[HSE06 with spin-orbit coupling where it matters, over all directions] SrAl4O7 [C2/c], carriers: electrons: electron effective mass = 0.44 m_0
[r²SCAN+rVV10] Ba3Ge2H2O6 [R-3m]: enthalpy of formation = -2.19 eV/atom
[r²SCAN] Na₂Ir₃O₉ [Cmcm]: density = 7.54 g/cm3, signed distance to the hull of all other phases (positive above) = 41 meV atom⁻¹, E_coh per atom = 4.52 eV/atom, N(EF) = 0.34 per eV per atom
[r²SCAN] Hf₈C₅ [R-3m]: net spin moment = 0.00 Bohr magnetons per atom
[r²SCAN] Sc₃HfC₂ [P3m1] (remark: the magnetic order is undecided): site magnetic moment (max.) = 0.50 Bohr magnetons, spontaneous magnetization = 0.11 T, magnitude of the spin polarisation P at the Fermi energy = 4 %, ferromagnetic stabilization energy relative to the lowest competing magnetic order = 0.0 meV per magnetic atom
[r²SCAN] Hf₁₅WO₃₂ [P1], (1-10) face: specific surface energy = 1.61 J/m2
[r²SCAN] La4O4TeSe [P-3m1]: shear modulus μ = 48 GPa, Young's modulus of elasticity = 123 GPa
[G0W0 with the Bethe-Salpeter equation (from r²SCAN)] BaNb₂O₆ [P-31m] (remark: estimated for the indirect exciton, with the direct one at 4.66 eV): calculated optical bandgap at the G0W0/BSE level = 4.39 eV; vs observed: BaNb2O6 (C2221): band gap = 3.77 eV (powder, diffuse reflectance)
[the study of adsorption in HSE06 (starting from r²SCAN's structures)] CaCu₃Al₂ [Cmmm], (010) face: HSE06 adsorption energy of H = -0.75 eV, HSE06 adsorption energy of N = -0.86 eV, HSE06 adsorption energy of H relative to that of N = 0.12 eV
[r²SCAN] Ba₃Rh₂O₉ [P6₃/mmc], (10-10) face: specific surface energy = 0.44 J/m2
[r²SCAN] GeNb₃S₆ [P6₃/mcm]: density = 4.56 g/cm3, signed distance to the hull of all other phases (positive above) = -15 meV atom⁻¹, E_coh per atom = 5.21 eV/atom, N(EF) = 0.29 per eV per atom; vs observed: GeNb3S6 (2H-NbS2 superstructure, hexagonal): density = 4.64 g/cm³ (calculated from lattice parameters, X-ray)
[r²SCAN] CsTi₁₂Mo₃C₁₂O₆ [P-62m]: enthalpy of formation = -1.48 eV/atom